Computed values

1. Rh2VSn (I4/mmm, no. 139): HSEsol spin magnetic moment of V 1.99 μ_B
2. LiSrBO3 (P21/c, no. 14), at the r2SCAN geometry: LAK computed minimum direct band gap 5.48 eV
3. CdI2-type CoBr2: MACE-MPA-0 (a learned potential that was trained on PBE), at its own relaxed structure and not DFT's mean atomic volume 26.5 A^3/atom
4. monazite-(Nd) (NdPO4): optB86b-vdW (remark: 4f levels left out) computed minimum direct band gap 5.85 eV
5. NdB4 (P4/mbm, no. 127): DFT (LDA) formation enthalpy -0.59 eV per atom; vs lab value: formation enthalpy = -266 kJ/mol (give or take 0.016, at 298 K)
6. Tl4CdI6 (P4/mnc): hybrid DFT (HSE06) computed minimum direct band gap 2.91 eV; vs lab value: band gap = 2.8 eV (direct)
7. fluorite TbO2, valence configuration includes 4f: r2SCAN+U spin magnetic moment of Tb 6.54 μ_B; vs lab value: ordered moment = 6.25 μB (for Tb)
8. B1 PbTe: B3LYP T_Debye 175 K; vs lab value: Debye temperature = 130 K (rock salt, 300 K)